Q: What does PBE give for VNbO₄ [Pmma, #51] (-1.5% uniaxial strain along [010])?
A: The volume per atom is 17.8 Å3/atom.

Q: What does PBE give for WP2 [C2/m] (-1.5% biaxial strain in the (001) plane, other dimensions held)?
A: The electronic DOS in a window of about ±0.2 eV centered on the Fermi energy is 0.268 states/eV per atom, the total energy per atom referenced to zero strain is 9.543 meV per atom and the half-trace of the in-plane stress tensor (compression negative) is -7.063 GPa.

Task: estimate the bond-order (force field) result for Cd2SeTe [R3m] (+2.4% biaxial strain in the (0001) plane).
Answer: total energy per atom referenced to zero strain 9.091 meV per atom and half-trace of the in-plane stress tensor (compression negative) 1.904 GPa

Q: What does PBEsol give for YIn2N3 [P-3m1] (remark: doubtful)?
A: The hole effective mass (harmonic mean over directions) is 0.647 m_0.

Q: What does PBEsol give for CdZnTe2 [P-4m2]?
A: The lowest optical phonon frequency at Γ (imaginary shown as negative) is 44.62 cm-1.

Q: What does PBEsol give for GaAl3O6 [Pm]?
A: The a-axis length is 5.294 Å, the b-axis lattice constant is 3.056 Å, the c is 6.102 Å, the density ρ is 4.333 g/cm^3, the mean NN distance is 1.879 Å and the interaxial angle β in the conventional cell is 106.8 deg.

Task: estimate the HSE06@PBE result for GaB4P5 [Cm] (+2.4% biaxial strain in the (001) plane).
Answer: calculated E_g (direct) 1.399 eV

Task: estimate the r2SCAN result for Li₃Ga [Fm-3m, #225].
Answer: electronic DOS in a window of about ±0.2 eV centered on the Fermi energy 0.376 states/eV per atom and ⟨v_F⟩ 8.550 10⁵ m/s

Q: What does revPBE+SOC give for rock-salt AgCl [Fm-3m, #225]?
A: The calculated energy gap is 0.99 eV.
In the lab, it shows a band gap of 3.2 eV (rock-salt, 300 K, indirect).

Q: What does r2SCAN give for ScSbO4 [I-4] (remark: without LO-TO splitting)?
A: The ω_max(Γ) is 916 cm-1.

Task: estimate the PBE result for K2Ca2AsP [P4mm].
Answer: Hill shear modulus 10.91 GPa, isotropic Young's modulus in the Voigt–Reuss–Hill (VRH) scheme 28.30 GPa, elastic modulus C11 48.11 GPa, elastic modulus C12 3.63 GPa and elastic modulus C13 16.95 GPa

Q: What does HSE06 give for Ba₃Si₂ [P4₃2₁2, #96]?
A: The calculated energy gap is 0.86 eV.

Task: estimate the PET-MAD-S 1.6 (machine-learned potential) result for B3 AlSb (-0.8% uniaxial strain along [110]) (remark: without LO-TO splitting).
Answer: ω_max(Γ) 307 cm-1
When unstrained AlSb (F-43m) is measured, the highest zone-centre phonon is 319 cm⁻¹ (infrared reststrahlen reflectivity).

Task: estimate the rev-vdW-DF2 result for Sr2TiNbO6 [P4/mmm] (-3% biaxial strain in the (001) plane).
Answer: electronic DOS in a window of about ±0.2 eV centered on the Fermi energy 0.191 states/eV per atom

Q: What does SevenNet-l3i5 (machine-learned potential) give for Pb6HgZnS8 [P2/m]?
A: The Hill shear modulus is 14.27 GPa and the isotropic Young's modulus in the Voigt–Reuss–Hill (VRH) scheme is 36.74 GPa.

Task: estimate the PBEsol result for Ga₂Al₂P₃As [Amm2, #38].
Answer: a-axis length 3.897 Å, b-axis lattice constant 7.792 Å, c 11.01 Å, density ρ 3.590 g/cm^3, mean NN distance 2.373 Å and minimum distance from As to its nearest neighbors 2.418 Å

Q: What does GLLB-SC give for PbMgSSe [Pmm2, #25]?
A: The calculated E_g (direct) is 2.761 eV.

Task: estimate the PBEsol result for HfZrGe₂O₈ [P2, #3] (+1% biaxial strain in the (100) plane, other dimensions held).
Answer: total energy per atom referenced to zero strain 2.926 meV per atom and half-trace of the in-plane stress tensor (compression negative) 3.768 GPa

Task: estimate the PBEsol result for C54 TiSi₂ [Fddd, #70] (-2% uniaxial strain along [001]).
Answer: a-axis length 4.793 Å, b-axis lattice constant 8.200 Å, c 8.338 Å, density ρ 4.217 g/cm^3, mean NN distance 2.495 Å and minimum distance from Ti to its nearest neighbors 2.505 Å
As measured, TiSi2 (Fddd) has a = 4.8, b = 8.268, c = 8.552 Å (diffraction, on the paper's own axes). As measured, unstrained TiSi2 (Fddd) has a density of 4.07 g/cm³.

Q: What does PBE+D3(BJ) give for Al4Te2SeS [P3m1]?
A: The hole effective mass (harmonic mean over directions) is 0.335 m_0.

Q: What does PBEsol give for eta-AuSn₄ [Ccce, #68]?
A: The ΔH_f is -0.13 eV atom⁻¹.
In experiments on AuSn4 (η, Aea2), the formation enthalpy is -38.7 kJ/mol (273 K).

Task: estimate the GW (G₀W₀@PBE) result for SnHfO₄ [Pnc2, #30].
Answer: calculated E_g (direct) 4.622 eV

Q: What does r2SCAN give for Ca₂BiNbO₆ [Amm2, #38] (on the lattice of Sr2BiNbO6)?
A: The calculated energy gap is 3.53 eV.

Q: What does MACE-MPA-0 (machine-learned potential) give for WSiC2 [P63mc] (-1.5% uniaxial strain along [0001])?
A: The total energy per atom referenced to zero strain is 1.281 meV per atom and the axial stress under uniaxial loading (tensile positive) is -2.248 GPa.